Cs2SnBr4I2 [I4/mmm] was studied in HSE12, where its theoretical bandgap energy equals 2.3 eV. As measured, Cs2SnBr4I2 (alloy, Fm-3m) has an optical gap of 1.63 eV (film, UV-vis-NIR absorption edge). Within HSE06, Pd5Sn [C2/m, no. 12] is found to have an electronic DOS in a window of about ±0.4 eV centered on the Fermi energy of 0.441 states/eV per atom. Within MS-PBEl, AgIr2Mg3(110) [P4/mmm, no. 123] (9.0 Å film) is found to have an electronic DOS in a window of about ±0.2 eV centered on the Fermi energy of 0.498 states/eV per atom. The (010) surface of SiC [Amm2] (6.3 Å film) was studied in r2SCAN, where its theoretical bandgap energy equals 0.0 eV. In experiments on bulk SiC (α (mainly 6H), P63mc), the band gap is 2.86 eV (298 K). AlAs3BGa(010) [Cm, no. 8] (5.6 Å film) was studied in WC (remark: doubtful: it includes the strain energy of another functional's geometry), where its surface energy equals 0.9 J m⁻². Within EAM (force field), Fe4Pd3Pt2(001) [C2/m, no. 12] (15.3 Å film) is found to have a surface energy of 2.1 J m⁻². Within PBEsol, a neutral Co-on-Si antisite in YCo2Si2 [I4/mmm] (25-atom cell) is found to have an electronic DOS in a window of about ±0.4 eV centered on the Fermi energy of 0.674 states/eV per atom. rocksalt barium oxide [Fm-3m, no. 225] was studied in r2SCAN+D3(BJ), where its mean atomic volume equals 21 Å³ per atom.